Calculated properties

PBEsol+DMFT run on TiCrCo2 (P4/mmm) finished: largest local d moment surviving at long times in the paramagnet = 3.028 μB, largest instantaneous d-shell moment m_inst = 3.398 μB
GGA-PBEsol run on VGaF6 (P-1) finished: lattice constant a = 5.011 angstrom, cell length b = 5.011 angstrom, unit-cell edge length c = 5.303 angstrom, ρ = 4.033 g/cc, average nearest-neighbor distance = 1.906 angstrom, average distance between V and its 6 nearest neighbours = 1.934 angstrom
GGA-PBEsol run on Co3Zn (P-6m2) finished: second-order elastic constant C13 = 105.5 GPa, second-order elastic constant C33 = 355.6 GPa, second-order elastic constant C44 = 86.61 GPa, largest atomic spin magnetic moment = 1.571 μB, VRH Poisson's ratio = 0.334
WC run on TaCu2Al(110) (P4mm), 8.0 Å thick finished: electron work function = 4.25 eV
BEEF-vdW run on Ba2Zn2Al (C2/m) finished: N(E) within ~0.4 eV of EF = 0.772 states/eV per atom
r²SCAN run on W5Ta2Mo2 (Immm) finished: V/N = 16.3 Å3/atom
LDA run on LaCN2F (Cmcm), (100) surface, 5.8 Å film (remark: doubtful: it includes the strain energy of another functional's geometry) finished: surface energy per unit area = 1.00 J m-2
SevenNet-l3i5+D3(BJ) (machine-learned potential) run on UI2O8 (P21/c), Cl_O (site 2 of 4), site fraction 1/32 finished: substitution energy E_sub = 1.26 eV
OFR2 run on Fe2CoAuN (P4/mmm) finished: N(E) within ~0.4 eV of EF = 0.829 states/eV per atom, degree of spin polarisation around EF = -63.24 %, largest atomic spin magnetic moment = 2.475 μB, mixing energy relative to Co3AuN and Fe3AuN in the Pm-3m structure = -5.867 meV/atom
HISS+SOC run on Pb4Cd2S3Se3 (C2/m), (010) surface, 12.4 Å film finished: theoretical energy band gap = 1.55 eV
PET-OMat-S (machine-learned potential) run on Fe4CoGa (P4/mmm) finished: Hill shear modulus = 67.45 GPa, modulus of elasticity (Hill average) = 173.4 GPa, second-order elastic constant C11 = 180.0 GPa, second-order elastic constant C12 = 105.0 GPa, second-order elastic constant C13 = 114.0 GPa, second-order elastic constant C33 = 187.5 GPa
SG4 run on Ag2PbBr4 (C2/m), (110) surface, 8.5 Å film (remark: doubtful: it includes the strain energy of another functional's geometry) finished: surface energy per unit area = 0.07 J m-2
PET-OMat-S (machine-learned potential) run on Pt8PdAl2(001) (C2/m), 17.8 Å thick finished: surface energy per unit area = 1.78 J m-2
GGA-PBEsol run on Nb4VMn5(110) (P4/mmm), 6.3 Å thick (remark: doubtful) finished: surface energy per unit area = 2.90 J m-2
HSE run on Ca2PdNiAs4 (Pm) finished: theoretical energy band gap = 0.00 eV
r²SCAN run on φ-AgIn2 (I4/mcm), Ir_In, site fraction 1/16 finished: N(E) within ~0.4 eV of EF = 0.371 states/eV per atom
HISS+SOC run on ordered GaTe0.5Se0.5 (Pnma), 2D sheet, 1 monolayer finished: theoretical energy band gap = 2.52 eV [measured: GaTe0.5Se0.5 (alloy, monoclinic, C2/m): band gap = 1.8 eV (nanostructure, photoluminescence)]
r²SCAN+D3(BJ) run on hexagonal W2N3, 2D sheet, 1 monolayer finished: electron work function = 7.19 eV
SevenNet-0 (machine-learned potential) run on Ta3Ni2 (I4/mmm) finished: incompressibility = 217 GPa
AM05 run on kesterite-type Cu2ZnGeTe4 finished: theoretical largest Eg near the Fermi energy = 0.285 eV, theoretical HOMO-LUMO energy gap ΔEHL = 0.000 eV
r²SCAN run on Ag2Cu3Al2 (C2/m), (001) surface, 20.8 Å film finished: surface energy per unit area = 1.10 J m-2
HSEsol+SOC run on W5Mo4, (100)-oriented film, ~9 Å thick finished: electron work function = 4.05 eV
HSE12 run on Li2IrSi3(10-10) (P63/mmc), 8.6 Å thick finished: N(E) within ~0.2 eV of EF = 0.141 states/eV per atom
PET-MAD-S 1.6+D3(BJ) (machine-learned potential) run on ordered ZrS0.2Se1.8 (Cm) finished: heat of formation = -1.61 eV per atom
HSE run on MnTeMoO6 (P21212), 2D sheet, 2-layer (remark: not the ground state) finished: electron affinity = 4.63 eV
r²SCAN+rVV10 run on Sn3Se4(001) (C2/m), 12.4 Å thick finished: E_vac − E_VBM = 5.03 eV
MS0 run on Cs6Li9S2Br13 (P1), far configuration (remark: doubtful: it includes the strain energy of another functional's geometry) finished: E(pair) − E(isolated defects) = 0.129 eV
GGA-PBEsol run on Nb2MoNi (P4/mmm), Ti_Nb, site fraction 1/16 finished: N(E) within ~0.4 eV of EF = 0.884 states/eV per atom
LDA run on Ga3NPSb (Cm), (010) surface, 7.5 Å film finished: theoretical min. direct gap = 1.256 eV
HSE run on In2GaP2Sb (Imm2), Ge_Ga, site fraction 1/5 finished: substitution energy E_sub = 1.73 eV
PET-OMat-S (machine-learned potential) run on EuPtSi (P213), neutral Eu-on-Pt antisite, 24-atom cell, from the pure elements finished: formation energy = 3.35 eV
r²SCAN run on SrCaRuH6 (F-43m) finished: V/N = 11.3 Å3/atom